{"formula": "Ge7Si", "sg": "Pmm2", "case": "+3% (100) biaxial strain", "xc": "GFN1-xTB (tight binding)", "calculated band gap [eV]": 0.00}
{"formula": "NbW3S7Se", "sg": "Pm", "xc": "GFN1-xTB (tight binding)", "calculated band gap [eV]": 0.00}
{"formula": "TiW3", "sg": "P2/m", "xc": "r²SCAN+rVV10", "calculated band gap [eV]": 0.00}
{"formula": "alpha-Mg2O4Si", "case": "under uniaxial strain of +1.5% in the [100] direction", "xc": "HSE06@PBE", "calculated band gap [eV]": 6.70, "measured": "unstrained Mg2O4Si (forsterite, Pnma): band gap = 8.4 eV (single crystal)"}
{"formula": "anti-CdCl2-type Cs2O", "sg": "R-3m", "case": "-3.6% biaxial strain in the (0001) plane", "xc": "MS2", "calculated band gap [eV]": 1.20, "measured": "unstrained Cs2O (R-3m): band gap = 2.0 eV"}
{"formula": "MgAl2HfO6", "sg": "P4/mmm", "xc": "HSE06@PBE", "calculated band gap [eV]": 3.83}
{"formula": "TlCl", "sg": "Cmcm", "xc": "HSE06@PBE", "calculated band gap [eV]": 3.02, "measured": "TlCl (cubic, Pm-3m): band gap = 3.2 eV"}
{"formula": "Ge3Ti5", "sg": "P6_3/mcm", "case": "-1% (0001) biaxial strain", "xc": "LDA", "calculated band gap [eV]": 0.00, "measured": "unstrained Ge3Ti5 (P63/mcm): band gap = 0 eV (metallic, no gap)"}
{"formula": "Ca2GeN4Ti", "sg": "I-4", "xc": "PBEsol", "calculated band gap [eV]": 2.80}
{"formula": "Si4C3Ge", "sg": "Cm", "case": "+2% uniaxial strain along [001], other dimensions held", "xc": "optB88-vdW", "calculated band gap [eV]": 0.00}
{"formula": "Al2AsP", "sg": "P-4m2", "case": "using the Ga2PAs cell parameters", "xc": "GW (G0W0 from PBE)", "calculated band gap [eV]": 2.08}
{"formula": "SnSi2Ge3", "sg": "I-4m2", "case": "+0.75% biaxial strain in the (001) plane", "xc": "PBE0", "calculated band gap [eV]": 1.43}
{"formula": "Al2BLa", "sg": "P6_222", "case": "under uniaxial strain of -2% in the [11-20] direction", "xc": "PBE", "calculated band gap [eV]": 0.00}
{"formula": "Ge3IrLa", "sg": "I4mm", "case": "(001) in-plane biaxial strain of +2%, no out-of-plane cell relaxation", "xc": "r²SCAN", "calculated band gap [eV]": 0.00, "measured": "unstrained Ge3IrLa (I4mm): band gap = 0 eV (a metal, no gap)"}
{"formula": "double perovskite AgBr6Cs2In", "sg": "Fm-3m", "case": "P = 3 GPa", "xc": "PBE0", "calculated band gap [eV]": 1.82, "measured": "AgBr6Cs2In (Fm-3m) at ambient pressure: optical gap = 2.36 eV (powder, diffuse reflectance)"}
{"formula": "S3TaTeW", "sg": "P3m1", "xc": "PBEsol", "calculated band gap [eV]": 0.00}
{"formula": "ScSbSeTe2", "sg": "R3m", "case": "-3% biaxial strain in the (0001) plane", "xc": "LDA", "calculated band gap [eV]": 0.00}
{"formula": "S5Se3W4", "sg": "Cm", "case": "Cm atomic arrangement with 55% mixed pairs", "xc": "GW (G0W0 from PBE)", "calculated band gap [eV]": 1.29}
{"formula": "HfO4Si", "sg": "F-43m", "xc": "HSE06@PBE", "calculated band gap [eV]": 6.38, "measured": "HfO4Si (amorphous): band gap = 6.0 eV"}
{"formula": "MgHgTe10", "sg": "C2/m", "case": "at 4 GPa", "xc": "PBE+SOC", "calculated band gap [eV]": 0.00}
{"formula": "CsCl-type InLa", "xc": "vdW-DF", "calculated band gap [eV]": 0.00}
{"formula": "hexagonal K3Sb", "case": "+2% (0001) biaxial strain", "xc": "GW (G0W0 from PBE)", "calculated band gap [eV]": 0.72, "measured": "unstrained K3Sb (α, P63/mmc): band gap = 1.1 eV"}
{"formula": "ScVSe2Te2", "sg": "P-6m2", "xc": "r²SCAN", "calculated band gap [eV]": 0.00}
{"formula": "CCrHf4N4", "sg": "R3m", "xc": "r²SCAN", "calculated band gap [eV]": 0.00}
{"formula": "orthorhombic O4SnW", "case": "+1.2% (010) biaxial strain", "xc": "HSE06@PBE", "calculated band gap [eV]": 2.42, "measured": "unstrained O4SnW (α (orthorhombic), Pnna): band gap = 1.7 eV (indirect, approximate)"}
{"formula": "CsCl-type RuSc", "case": "under uniaxial strain of -1.2% in the [001] direction", "xc": "PBE", "calculated band gap [eV]": 0.00}
{"formula": "ReS4Tl", "sg": "I4_1/amd", "case": "using the CsReS4 cell parameters", "xc": "PBE", "calculated band gap [eV]": 1.15}
{"formula": "quartz (O2Si)", "sg": "P3_221", "xc": "r²SCANh", "calculated band gap [eV]": 7.39, "measured": "band gap = 9.0 eV (quartz, approximate)"}
{"formula": "Nb5C2N3", "sg": "R-3m", "xc": "optB86b-vdW", "calculated band gap [eV]": 0.00}
{"formula": "AlBAs2", "sg": "R3m", "xc": "GW (G0W0 from PBE)", "calculated band gap [eV]": 1.05}
{"formula": "GeS4Y2", "sg": "I-4m2", "case": "under uniaxial strain of +1.5% in the [001] direction", "xc": "PBE", "calculated band gap [eV]": 1.18}
{"formula": "As2BaO8Pb2", "sg": "P1", "xc": "PBE0@PBE", "calculated band gap [eV]": 5.41}